Formula	Space group	Theory	Cell volume per atom [Å^3/atom]	measured
La₂ScS₃	Immm	GGA-PBEsol	22.0	-
cubic perovskite SrNbO3	Pm-3m	LDA	12.7	SrNbO3 (Pnma): volume = 13.07 Å³/atom (diffraction)
HfSc₂N₃	Immm	PET-OMAD-S (machine-learned potential)	11.2	-
Zn₂STe	P3m1	PET-OMAD-S (machine-learned potential)	23.5	-
TiGe3O8	P2	PET-MAD-S 1.6 (machine-learned potential)	9.4	-
TaSiC₂	R3m	SevenNet-l3i5 (machine-learned potential)	12.4	-
rock-salt ScN	Fm3̄m	GGA-PBE	11.5	volume = 11.46 Å³/atom (diffraction)
BaSrHfZrO6	F-43m	GGA-PBE	14.7	-